DFT results

formula & symmetry & case & measured & method & remark & result \\
\hline
ZrSiO4 & I-4m2 & (100) surface, 7.5 Å film & - & DFT (PBE) & - & ionization potential (IP) 5.8 eV \\
Fe2AlO4 spinel & Fd-3m & - & - & DFT (PBEsol) & - & DOS near E$_{F}$ (about ±0.4 eV) 0.456 states/eV per atom; spin polarization near the Fermi level -65.21 %; maximum local spin moment 3.822 μ_B \\
tetragonal LiScO$_{2}$(001) surface & P4$_{1}$2$_{1}$2 & 6.6 Å thick film & - & DFT (PBEsol) & - & calculated energy gap 3.4 eV \\
tetragonal NaAlSi & P4/nmm & substitutional Ga impurity at the Si site (Ga$_{Si}$), 1 of 8 replaced & - & revTPSS & doubtful: it includes the strain energy of another functional's geometry & ΔE$_{sub}$ 0.2 eV \\
monoclinic NaOH(010) surface & P2$_{1}$/m & 10.1 Å thick film & - & DFT-LDA & - & E$_{vac}$ − E$_{CBM}$ 1.7 eV \\
monoclinic Nb$_{6}$C$_{5}$ & C2/m & - & - & r2SCAN meta-GGA & - & DOS near E$_{F}$ (about ±0.4 eV) 0.330 states/eV per atom \\
cubic PdAs$_{2}$(001) surface & Pa$\bar{3}$ & 8.9 Å thick film & - & DFT (PBE) & - & DOS near E$_{F}$ (about ±0.2 eV) 0.423 states/eV per atom \\
Pb$_{3}$Bi$_{2}$Sb$_{4}$Te$_{12}$ & - & freestanding sheet & - & DFT (PBEsol) & - & electron effective mass 0.09 m_0 \\
orthorhombic ScNbSi & Fmmm & substitutional Al impurity at the Si site (Al$_{Si}$), 8.33% Al-doped & - & DFT (PBEsol) & - & DOS near E$_{F}$ (about ±0.4 eV) 0.665 states/eV per atom \\
wurtzite MgO & P63mc & (11-20) surface, 6.6 Å film & MgO (Fm-3m): ionisation energy 6.7 eV (MIES) & DFT (PBEsol) & - & ionization potential (IP) 5.7 eV \\
rhombohedral GaAlO$_{3}$ & R32 & neutral Al vacancy (V$_{Al}$), periodic cell with 40 atoms & - & DFT (PBEsol) & - & net spin magnetisation per cell 3 μ_B; maximum local spin moment 0.324 μ_B \\
In2Al3P4As & R3m & Mg substituting for In (next to 4 P), 1 in 8 & - & DFT (PBEsol) & - & ΔE$_{sub}$ 0.2 eV \\
half-Heusler ZrPdSn & - & - & volume 21.05 Å³/atom (diffraction) & DFT (PBEsol) & - & atomic volume 21 Å3/atom \\
MoSeTe & P-3m1 & sheet, 2 layers & - & DFT-LDA & - & harmonic average of the effective mass of holes over crystal directions 0.841 m_0 \\
orthorhombic Hf$_{2}$TaC$_{3}$ & Immm & neutral C vacancy (V$_{C}$) (site 2 of 2), relative to the pure elements, supercell of 30 atoms & - & DFT (PBEsol) & - & defect formation enthalpy ΔH$_{f}$ 1.2 eV \\
monoclinic AlBN$_{2}$ & Cm & - & - & HSE06@PBE & - & calculated minimum direct energy gap 4.063 eV \\
monoclinic Ti$_{2}$W$_{3}$(100) surface & C2/m & 12.9 Å thick film & - & DFT (PBEsol) & - & DOS near E$_{F}$ (about ±0.2 eV) 1.196 states/eV per atom \\
WMoTe4 & C2/m & sheet, 1 layer & - & rev-vdW-DF2 & - & E$_{vac}$ − E$_{CBM}$ 3.9 eV \\
monoclinic ScTaO$_{4}$ & C2/m & - & - & DFT (PBE) & doubtful: it includes the strain energy of another functional's geometry & enthalpy of formation -3.2 eV per atom \\
monoclinic CaFeSi$_{2}$O$_{6}$ & C2/c & substitutional N impurity at the O site (N$_{O}$) (site 1 of 3), 4.17% N-doped & - & r2SCAN meta-GGA & - & calculated energy separation between the highest filled and lowest empty states 0.388 eV \\
Al3BN4 & - & sheet & - & LAK & doubtful: it includes the strain energy of another functional's geometry & ΔE$_{mix}$ vs. isostructural 2D BN and 2D AlN 205.8 meV per atom \\
normal spinel Zn$_{2}$SnO$_{4}$ & - & neutral Sn vacancy (V$_{Sn}$), periodic cell with 28 atoms & - & r2SCAN meta-GGA & - & average outward displacement of the defect's nearest neighbors 0.224 Å; greatest distance moved by any host atom 0.239 Å \\
tetragonal SnSiO$_{4}$(100) surface & P$\bar{4}$2$_{1}$m & 4.5 Å thick film & - & DFT (PBE) & - & ionization potential (IP) 7.9 eV \\
wurtzite CdS(11$\bar{2}$0) surface & P6$_{3}$mc & 8.4 Å thick film & - & MACE-MPA-0 (machine-learned potential) & - & surface energy σ 0.3 J m⁻² \\
α-AgCuPO$_{4}$ & - & neutral Ag vacancy (V$_{Ag}$), relative to the pure elements, supercell of 28 atoms & - & PBEsol+D3(BJ) & doubtful: it includes the strain energy of another functional's geometry & defect formation enthalpy ΔH$_{f}$ 0.7 eV \\
tetragonal LaIrIn$_{5}$ & P4/mmm & neutral Ir-on-In antisite defect (Ir$_{In}$) (11-fold site), relative to the pure elements, supercell of 28 atoms & - & DFT (PBE) & - & defect formation enthalpy ΔH$_{f}$ 1.5 eV \\
Ni$_{3}$Fe & - & slab cut parallel to the (111) plane, t ≈ 8 Å, outermost Ni atoms replaced with Co & - & DFT (PBEsol) & - & nearest-neighbor distance averaged over all atoms 2.425 Å; thickness excluding van der Waals radii 5.990 Å; d$_{NN}$ between a substituted site and the rest of the film 2.413 Å \\
trigonal Sc$_{3}$AlIn$_{2}$N$_{6}$ & P31m & neutral native N interstitial (N$_{i}$), periodic cell with 36 atoms & - & RPBE & - & net spin magnetisation per cell 1 μ_B; maximum local spin moment 0.287 μ_B \\
rhombohedral SiGe(11$\bar{2}$0) surface & R$\bar{3}$m & H-terminated 3.9 Å slab & - & PET-OMat-S (machine-learned potential) & - & surface formation energy with respect to the bulk and H$_{2}$ molecules 0.138 J m⁻² \\
ZB GaAs(110) surface & - & 8.2 Å thick film & bulk GaAs (zincblende, F-43m): band gap 1.42 eV (297 K, earlier measurement quoted from literature) & HSE06@PBE & - & calculated minimum direct energy gap 1.742 eV \\
Sr3CrN3 & P63/m & - & a = 7.724, c = 5.249 Å (single crystal, single-crystal X-ray diffraction) & DFT (PBE) & - & unit cell dimension a 7.822 Å; c 5.243 Å; density 4.266 g/cm^3; nearest-neighbor distance averaged over all atoms 2.133 Å; shortest nearest-neighbor distance 1.726 Å \\
trigonal TiCrAlC(10$\bar{1}$0) surface & P$\bar{3}$m1 & 7.7 Å thick film & - & r2SCAN meta-GGA & doubtful & E$_{vac}$ − E$_{F}$ 3.9 eV \\